Calculated properties

According to PBEsol, CaCoNi2Ga4 (R-3m) (under biaxial strain of -1.5% in the (10-10) plane) has a strain-induced change in total energy of 3.230 meV atom⁻¹ and a direction-averaged in-plane stress σip (positive for tension) of -1.893 GPa. According to PBEsol, Hf4FeZn3 (P4/mmm) (non-spin-polarized) has an electronic DOS in a window of about ±0.4 eV centered on the Fermi energy of 0.604 states/eV per atom and a ΔE relative to the FM-initialized calculation of 49.68 meV per Fe atom. According to r²SCAN+D3(BJ), Ga2Al2Se3S (P3m1) (pressurized to 1 GPa) has a theoretical Eg^dir of 1.944 eV. At the MACE-MPA-0 (machine-learned potential) level, Hf2Pt3Ni3 (Pmmm) shows a lowest optical-branch frequency at the BZ center (negative for an imaginary mode) of 88.08 cm-1. According to BEEF-vdW, FePt6In (P4/mmm) has an electronic DOS in a window of about ±0.2 eV centered on the Fermi energy of 0.830 states/eV per atom, a degree of spin polarisation around EF of 1.64 %, a largest atomic spin magnetic moment of 3.334 Bohr magnetons and an orbital contribution to the magnetic moment of the most magnetic element of 0.050 Bohr magnetons. According to HSE06, K2TaNbO6 (Fm-3m) has a theoretical energy band gap of 3.13 eV. As measured, KTa0.5Nb0.5O3 (alloy) has a band gap of 3.6 eV. At the GAM level, NaAg2TlSe2 (P-3m1) shows a compression modulus of 24 GPa. At the WC level, MgTe (F-43m) (+1% biaxial strain in the (110) plane) shows a volume per atom of 33.9 Å^3/atom. In the lab, unstrained MgTe (P63mc) shows a volume of 33.00 Å³/atom (diffraction). According to rVV10, IrSnS4 (P2/m) has a heat of formation of -0.49 eV per atom. According to HSE06, K5AgO2Se (P4/mmm) has a theoretical Eg^dir of 2.833 eV and a harmonic mean of the directional hole effective masses of 1.962 m₀. According to PBEsol, HfNb2Si2C5 (R3m) (under biaxial strain of -3% in the (0001) plane) has an electronic DOS in a window of about ±0.2 eV centered on the Fermi energy of 0.410 states/eV per atom, a strain-induced change in total energy of 28.02 meV atom⁻¹ and a direction-averaged in-plane stress σip (positive for tension) of -12.04 GPa. At the r²SCAN level, Mg2SnSiN4 (I-4) (under biaxial strain of -3% in the (001) plane) shows a lowest optical-branch frequency at the BZ center (negative for an imaginary mode) of 225.5 cm-1, a direction-averaged optical dielectric constant of 4.783, a zero-frequency electronic refractive index (directional average) of 2.187 and a linear birefringence (e-ray index minus o-ray index) of 0.088.